Crystal  Symmetry  System  measured  Theory  Result
Ag3Ti  P4/mmm  -  -  EAM (force field)  elastic stiffness coefficient c44 45.48 GPa; Voigt-Reuss-Hill Poisson ratio ν_VRH 0.368; aggregate compressional wave velocity VP 4.013 km/s; transverse acoustic velocity vT in polycrystalline form 1.836 km/s; Debye temperature from elastic constants 237.8 K
AlB2-type VB2  -  -0.75% uniaxial strain parallel to [11-20]  unstrained VB2 (P6/mmm): resistivity 13 μΩ cm  r²SCAN  electrical resistivity at 300 K 8.1 μΩ-cm
BaAgAs  P-6m2  -  BaAgAs (P63/mmc): volume 27.32 Å³/atom (diffraction)  PBEsol  V/N 26.8 Å3/atom
YNiSb  F-43m  +1.2% biaxial strain in the (001) plane  unstrained YNiSb (F-43m): volume 20.96 Å³/atom (diffraction)  PBE  V/N 22.0 Å3/atom
Ta2RuN3  P-62m  -  -  PBEsol  compression modulus 335 GPa
ReC2  P6_3/mmc  using the ReB2 cell parameters  -  PBE  N(E) within ~0.2 eV of EF 0.562 states/eV per atom
Ga2AlCu3O6  C2/m  -  -  LDA  V/N 10.3 Å3/atom
GeC  R-3m  +2.4% (0001) biaxial strain, out-of-plane dimension fixed  -  PBEsol  calculated min. direct gap 1.200 eV
Na2Rb  P-3m1  -  -  PBEsol  heat of formation 0.05 eV per atom
Cs2RbI3  P-3m1  -  -  PET-OMAD-S (machine-learned potential)  Hill shear modulus 8.13 GPa; Hill Young's modulus EH 20.17 GPa; Γ-point frequency of the computational cell's topmost phonon branch 63.14 cm⁻¹; energy of mixing ΔE_mix (reference states: CsI and RbI, both in space group Pm-3m) 3.263 meV/atom; Voigt-Reuss-Hill Poisson ratio ν_VRH 0.240; aggregate compressional wave velocity VP 2.278 km/s
L12 ScAl3  Pm-3m  -  -  LDA  N(E) within ~0.2 eV of EF 0.300 states/eV per atom; average electron speed at the Fermi level 7.813 10⁵ m/s
ordered In0.5Al0.5P  P-4m2  using the GaAlP2 cell parameters  -  PBE  hole conductivity effective mass (directional harmonic mean) 0.290 m_0